DFT results

Compound; Space group; Case; Functional; Remark; RI at 589 nm (incl. excitons); lab value
monoclinic ZnGe₂O₅; C2/c; -; HSE06+BSE; -; 1.907; -
trigonal Ba₂CaSe₃; P3̄m1; -; HSE06+BSE; -; 2.611; -
rhombohedral ZnGeO₃; R3̄; in the ZnSnO₃ lattice; G0W0+BSE; -; 2.141; -
trigonal ZnHfN₂; P3m1; pressurized to 20 GPa; G0W0+BSE; -; 2.860; -
ZrO2; P42/nmc; -; HSE06+BSE; doubtful: differences from other cells or methods may come from unequal k-meshes, smearings or other settings; 2.244; ZrO2 (tetragonal, P42/nmc): refractive index 2.05 (film, visible region, approximate)
Mg2GeO4; Fd-3m; +1.5% uniaxial strain along [001]; G0W0+BSE; -; 1.763; unstrained Mg2GeO4 (Fd-3m): refractive index 1.769 (powder, at 589 nm, grain immersion in white light)
trigonal MgO; P3m1; [11̄00], [112̄0] shear strain component = +1.2%; HSE06+BSE; -; 1.792; unstrained MgO (Fm-3m): refractive index 1.73 (at 589 nm)
tetragonal RbMgInF₄; I4mm; -; HSE06+BSE; -; 1.992; -
rhombohedral MgTe; R3m; -; HSE06+BSE; -; 2.729; -
tetragonal SrGa₂Se₄; I422; -; HSE06+BSE; -; 2.732; -
Hf2N2S; Immm; -3.6% uniaxial strain along [010], other dimensions held; HSE06+BSE; -; 2.879; -
trigonal ordered Mg₀.₅Zn₀.₅O; P3̄m1; pressurized to 5 GPa; HSE06+BSE; -; 1.938; -
4H-SiC; -; biaxial ε∥ = -1%, (112̄0) plane; HSE06+BSE; -; 2.685; unstrained SiC (4H, P63mc): refractive index 2.698 (at 498 nm)
Mg2SeI2; P-3m1; -; HSE06+BSE; -; 2.439; -
rhombohedral Sr₃Ta₂O₈; R3̄m; -; HSE06+BSE; -; 1.940; -
trigonal CdBeZn₂S₄; P3m1; [11̄00], [0001] shear strain component = +4.5%; HSE06+BSE; -; 2.554; -
tetragonal PbBiO₂Br; I4mm; -; HSE06+BSE; -; 2.745; -
Ca2Sn3O8; C2/m; -1% uniaxial strain along [010]; HSE06+BSE; -; 1.942; -
hexagonal CuCNS; P6₃mc; -; HSE06+BSE; -; 2.386; -
zinc-blende AlAs; F-43m; -; HSE06+BSE; -; 3.411; refractive index 3.18 (near the band-gap wavelength)
monoclinic Li₂Ga₂Se₃Te; C2; -; HSE06+BSE; -; 2.875; -
rhombohedral Bi₂ScAlO₆; R3; biaxial ε∥ = -0.75%, (0001) plane; HSE06+BSE; -; 2.607; -
rhombohedral ordered MgS₀.₅Se₀.₅; R3̄m; pressurized to 5 GPa; HSE06+BSE; -; 2.591; -
trigonal Ca₃STe₂; P3̄m1; -; HSE06+BSE; -; 2.756; -